DFT results

Hf3In3Sc2 (Immm); HSE03; density of states within about 0.2 eV of the Fermi level 0.460 states/eV per atom
IrPtRh6 (P4/mmm); DFT (LDA); density of states within about 0.2 eV of the Fermi level 1.294 states/eV per atom
YCrFeCoC (Pmmm), -4.5% biaxial strain in the (001) plane, other dimensions held; DFT (LDA); density of states within about 0.2 eV of the Fermi level 0.905 states/eV per atom; largest spin moment on one atom 0.000 μB
Cl2CuO2Sr2 (I4/mmm), +3% [110] uniaxial strain; SCAN+rVV10; density of states within about 0.2 eV of the Fermi level 0.128 states/eV per atom
BCo2 (I4/mcm), (001) biaxial strain, ε = -1.2%; DFT (LDA); density of states within about 0.2 eV of the Fermi level 1.034 states/eV per atom; spin polarisation near the Fermi level -48.05 %; largest spin moment on one atom 0.807 μB; magnetocrystalline anisotropy (positive for an easy axis) 0.000 meV/atom; magnetocrystalline anisotropy per volume (positive for an easy axis) -0.002 MJ/m³; orbital moment of the most magnetic element 0.027 μB [measured: unstrained BCo2 (tetragonal CuAl2-type, I4/mcm): ordered moment = 0.8 μB (for Co)]
Re7Ta2 (P-3m1); rSCAN; density of states within about 0.2 eV of the Fermi level 0.710 states/eV per atom
Au2GeMnSe4 (I-42m); DFT (LDA); density of states within about 0.2 eV of the Fermi level 0.236 states/eV per atom; spin polarisation near the Fermi level 24.13 %; largest spin moment on one atom 4.051 μB
HfZr4N4 (I4/m); OFR2; density of states within about 0.2 eV of the Fermi level 0.435 states/eV per atom